DFT results

Calculations on monoclinic K$_6$Hg$_3$O (potassium mercury oxide) [C2/m, monoclinic] with SevenNet-l3i5 (machine-learned potential) yield a bulk modulus B$_0$ of 11 GPa. Calculations on orthorhombic Nb [Fddd, orthorhombic] (biaxially strained by +1.5% in the (010) plane) with LDA yield a DOS near E$_F$ (about ±0.2 eV) of 1.070 states/eV per atom, an average Fermi velocity of 5.707 10⁵ m/s and a mean in-plane stress (negative in compression) of 2.720 GPa. Calculations on hexagonal AgBeAs (silver beryllium arsenide) [P6$_3$/mmc, hexagonal] with HSE06 yield a calculated bandgap energy of 0.53 eV. With PBEsol, we obtain for monoclinic CsH$_2$N [Cm, monoclinic] a calculated bandgap energy of 1.87 eV. With PBEsol+D3(BJ), we obtain for rhombohedral GaAl$_6$As$_7$ (gallium aluminum arsenide) [R3m, rhombohedral] an atomic volume of 22.3 Å3/atom. Calculations on tetragonal VWCo$_2$Sb$_2$ (vanadium tungsten cobalt antimonide) [P-4m2, tetragonal] with MACE-MPA-0 (machine-learned potential) yield a bulk modulus B$_0$ of 153 GPa. With r²SCAN, we obtain for rhombohedral ZnRhF$_6$ (zinc rhodium fluoride) [R-3, rhombohedral] (remark: without LO-TO splitting) a highest Γ-point phonon frequency of 613 cm-1. Calculations on cubic FeIr$_7$ intermetallic [Fm-3m, cubic] with PBEsol (remark: not the ground state; without LO-TO splitting) yield a highest Γ-point phonon frequency of 215 cm-1. With r²SCAN, we obtain for orthorhombic ordered K$_{0.75}$Na$_{0.25}$Cl [Cmmm, orthorhombic] a ΔE$_f$ of -2.18 eV/atom. Calculations on Zr3VC4 [Cmmm] with PBEsol+DMFT yield a max. long-lived d moment (PM state) of 0.206 Bohr magnetons, a maximum equal-time d-shell moment of 1.737 Bohr magnetons and a mass enhancement factor of 1.123. With WC, we obtain for B19 PtV [Pmma, orthorhombic] (remark: doubtful: the average over energy may be far from the value at the Fermi level itself, and can even change the other way) a DOS near E$_F$ (about ±0.2 eV) of 0.980 states/eV per atom. With r²SCAN, we obtain for tetragonal NbRh intermetallic [P4/mmm, tetragonal] (biaxially strained by -0.8% in the (100) plane) a c-axis lattice parameter of 3.820 angstrom, a crystal density of 10.49 g/cm³, an average nearest-neighbor distance of 2.776 angstrom, a shortest Rh–X distance (X in the first shell) of 2.776 angstrom, a largest Rh–ligand distance in the first coordination shell of 2.870 angstrom and an out-of-plane strain normal to (100) of 0.727 %. When unstrained NbRh (P4/mmm) is measured, a = 2.842, c = 3.809 Å (diffraction). Calculations on Ca2HgP2 [I4/mmm] with HSE06 yield a calculated bandgap energy of 0.68 eV. Calculations on tetragonal NbAu$_3$ intermetallic [P4/nmm, tetragonal] with r²SCAN yield an atomic volume of 17.8 Å3/atom. Calculations on cubic ordered ZrRhAs$_{0.25}$P$_{0.75}$ [P-43m, cubic] with HSE06 yield a calculated bandgap energy of 1.80 eV. With PET-OMAD-S (machine-learned potential), we obtain for rhombohedral ordered Cd$_{0.4}$Hg$_{0.4}$Zn$_{0.2}$S [R3m, rhombohedral] (biaxially strained by +0.75% in the (0001) plane) an atomic volume of 24.0 Å3/atom. Calculations on spinel MgO$_4$V$_2$ (-1.6% [001] uniaxial strain) with LDA (remark: not the ground state) yield a DOS near E$_F$ (about ±0.4 eV) of 0.664 states/eV per atom, a spin polarization around the Fermi energy of 76.14 % and a highest spin magnetic moment among all atomic sites of 1.942 Bohr magnetons. Measurements on MgO4V2 (Fd-3m) find an ordered moment of 0.47 μB (for V, the component along c, at a low temperature, by neutron diffraction, on a single crystal). With PET-MAD-S 1.6 (machine-learned potential), we obtain for tetragonal Zr$_2$GaSb$_3$ (zirconium gallium antimonide) [P-4m2, tetragonal] a C$_{44}$ of 49.48 GPa, a Poisson's ratio ν$_H$ in the Hill approximation of 0.245, a longitudinal sound velocity v$_l$ (polycrystalline) of 4.492 km s⁻¹, a polycrystalline transverse sound velocity of 2.610 km s⁻¹ and a θ$_D$ from the mean sound velocity of 304.5 K. Calculations on tetragonal Ba2 F1 H1 I2 [No. 115] with DD-r²SCANH yield a calculated bandgap energy of 5.61 eV. With r²SCAN, we obtain for monoclinic ordered Sc$_{0.4}$In$_{0.4}$Al$_{0.2}$N [C2/m, monoclinic] an a of 10.57 angstrom, a cell parameter along the b axis of 3.178 angstrom, a c-axis lattice parameter of 7.759 angstrom, a crystal density of 6.117 g/cm³, an average nearest-neighbor distance of 2.179 angstrom and a conventional-cell β of 119.9 degrees. With TASK, we obtain for orthorhombic Al$_2$NP [Pmn2$_1$, orthorhombic] (+2% biaxial strain parallel to (001), zero out-of-plane strain) a calculated minimum vertical band gap of 1.434 eV. With vdW-DF-C09, we obtain for 2H-S$_2$W [P6$_3$/mmc, hexagonal] an atomic volume of 17.4 Å3/atom. Experiment gives S2W (P63/mmc) a volume of 17.68 Å³/atom (diffraction). Calculations on KAgAlGaS4 [I-4] with r²SCAN yield a m$_e$* of 0.27 mₑ. Calculations on rutile GeO$_2$ [P4$_2$/mnm, tetragonal] ([001], [110] shear strain component = +2.25%) with HSE06 (remark: doubtful: two programs disagree under PBEsol) yield a calculated minimum vertical band gap of 3.816 eV. As measured, unstrained GeO2 (rutile, P42/mnm) has an optical gap of 5.35 eV (direct-allowed transition).